CsPbSnBr5 (Fmmm)
functional: MACE-MPA-0 (machine-learned potential)
modulus of rigidity (Hill average): 6.13 GPa
VRH-averaged elastic modulus E: 15.34 GPa
Poisson's ratio νH in the Hill approximation: 0.251
aggregate compressional wave velocity VP: 1.969 km s⁻¹
S-wave velocity of the polycrystalline material: 1.136 km s⁻¹
Debye characteristic temperature from elastic data: 112.2 K

2H-WS2 (P63/mmc)
functional: rev-vdW-DF2
modulus of rigidity (Hill average): 43.59 GPa
VRH-averaged elastic modulus E: 105.2 GPa
ΔE (vs. R3m phase): -0.87 meV per atom
Poisson's ratio νH in the Hill approximation: 0.206
experiment: WS2 (P63/mmc): Young's modulus 302.4 GPa (monolayer)

Hf3Ta2Ga3 (P6_3/mcm)
functional: PET-OMat-S (machine-learned potential)
modulus of rigidity (Hill average): 76.83 GPa
VRH-averaged elastic modulus E: 194.9 GPa
elastic stiffness c11: 246.9 GPa
elastic stiffness c12: 121.2 GPa
elastic stiffness c13: 52.45 GPa
elastic stiffness c33: 318.1 GPa

Nb (Im-3m)
functional: MEAM (force field)
modulus of rigidity (Hill average): 31.96 GPa
VRH-averaged elastic modulus E: 90.32 GPa
elastic stiffness c11: 243.1 GPa
elastic stiffness c12: 138.2 GPa
elastic stiffness c44: 22.66 GPa
Poisson's ratio νH in the Hill approximation: 0.413
experiment: shear modulus 38.2 GPa (0 K), Young's modulus 103 GPa (bcc, 298 K), C11 246.5 GPa (bcc), C12 134 GPa (single crystal, 298 K, adiabatic), C44 28.7 GPa (bcc, single crystal, adiabatic), Poisson's ratio 0.38 (bcc, 293 K)

GaAlAsSb (P3m1)
functional: SevenNet-0 (machine-learned potential)
modulus of rigidity (Hill average): 21.20 GPa
VRH-averaged elastic modulus E: 55.88 GPa
elastic stiffness c11: 75.77 GPa
elastic stiffness c12: 38.42 GPa
elastic stiffness c13: 33.47 GPa
elastic stiffness c33: 99.64 GPa

B2 IrGa, lattice parameters set to IrAl values
functional: PW91
remark: doubtful: differences from other cells or methods may come from unequal k-meshes, smearings or other settings
modulus of rigidity (Hill average): 87.75 GPa
VRH-averaged elastic modulus E: 239.6 GPa
elastic stiffness c11: 380.2 GPa
elastic stiffness c12: 254.6 GPa
elastic stiffness c44: 109.8 GPa
Poisson's ratio νH in the Hill approximation: 0.365

Li3Zn (Fm-3m)
functional: PET-MAD-S 1.6 (machine-learned potential)
modulus of rigidity (Hill average): 7.28 GPa
VRH-averaged elastic modulus E: 19.76 GPa
elastic stiffness c11: 25.07 GPa
elastic stiffness c12: 21.99 GPa
elastic stiffness c44: 17.57 GPa
Poisson's ratio νH in the Hill approximation: 0.357

CoNi2Cu (I-4m2)
functional: PET-OMat-S (machine-learned potential)
modulus of rigidity (Hill average): 77.06 GPa
VRH-averaged elastic modulus E: 202.9 GPa
elastic stiffness c11: 243.3 GPa
elastic stiffness c12: 160.1 GPa
elastic stiffness c13: 152.7 GPa
elastic stiffness c33: 240.7 GPa

Hg6SSe4Te (P3m1)
functional: PET-OMat-S (machine-learned potential)
modulus of rigidity (Hill average): 14.03 GPa
VRH-averaged elastic modulus E: 37.61 GPa
elastic stiffness c11: 61.86 GPa
elastic stiffness c12: 28.06 GPa
elastic stiffness c13: 26.13 GPa
elastic stiffness c33: 68.84 GPa

HfZrN2 (P3m1)
functional: PET-OMat-S (machine-learned potential)
modulus of rigidity (Hill average): 141.1 GPa
VRH-averaged elastic modulus E: 353.1 GPa
elastic stiffness c11: 450.1 GPa
elastic stiffness c12: 142.3 GPa
elastic stiffness c13: 116.2 GPa
elastic stiffness c33: 479.0 GPa

Au3In2Sb (C2/m)
functional: PET-OMAD-S (machine-learned potential)
modulus of rigidity (Hill average): 12.36 GPa
VRH-averaged elastic modulus E: 35.28 GPa
Poisson's ratio νH in the Hill approximation: 0.427
aggregate compressional wave velocity VP: 2.801 km s⁻¹
S-wave velocity of the polycrystalline material: 1.002 km s⁻¹
Debye characteristic temperature from elastic data: 122.5 K

Sc2O2Se (I-4m2)
functional: SevenNet-0 (machine-learned potential)
modulus of rigidity (Hill average): 24.35 GPa
VRH-averaged elastic modulus E: 68.14 GPa
elastic stiffness c11: 153.2 GPa
elastic stiffness c12: 115.3 GPa
elastic stiffness c13: 78.82 GPa
elastic stiffness c33: 166.0 GPa

spinel ZnGa2O4
functional: r2SCAN
modulus of rigidity (Hill average): 87.45 GPa
VRH-averaged elastic modulus E: 228.6 GPa
elastic stiffness c11: 271.4 GPa
elastic stiffness c12: 160.9 GPa
elastic stiffness c44: 119.0 GPa
experiment: Young's modulus 227 GPa (polycrystal)

Ba3Al2Pb2 (Immm)
functional: PET-MAD-S 1.6 (machine-learned potential)
modulus of rigidity (Hill average): 19.91 GPa
VRH-averaged elastic modulus E: 48.81 GPa
Poisson's ratio νH in the Hill approximation: 0.226
aggregate compressional wave velocity VP: 3.152 km s⁻¹
S-wave velocity of the polycrystalline material: 1.877 km s⁻¹
Debye characteristic temperature from elastic data: 185.7 K

Al3NbC4 (Cmmm)
functional: PET-OMat-S (machine-learned potential)
modulus of rigidity (Hill average): 110.8 GPa
VRH-averaged elastic modulus E: 282.8 GPa
Poisson's ratio νH in the Hill approximation: 0.277
aggregate compressional wave velocity VP: 8.930 km s⁻¹
S-wave velocity of the polycrystalline material: 4.963 km s⁻¹
Debye characteristic temperature from elastic data: 757.8 K

SrZrN2 (R-3m)
functional: rev-vdW-DF2
modulus of rigidity (Hill average): 112.6 GPa
VRH-averaged elastic modulus E: 271.5 GPa
elastic stiffness c11: 309.9 GPa
elastic stiffness c12: 77.97 GPa
elastic stiffness c13: 68.81 GPa